DFT results

SevenNet-0 (machine-learned potential) predicts that LiSc2NbO6 (P21/c) has a volume of 11.5 Å³/atom.
DFT (PBEsol) gives In₂Al₂NAs₃ (Pmm2) a volume of 21.5 Å³/atom.
PET-OMat-S (machine-learned potential) predicts that Ir₂Co₇Ni (P3m1) has a volume of 11.9 Å³/atom.
DFT (PBEsol) gives N-Nb₂O₅ (-1% biaxial strain in the (001) plane) a volume of 13.8 Å³/atom. Experimentally, unstrained Nb2O5 (C2/c) has a volume of 11.91 Å³/atom (diffraction).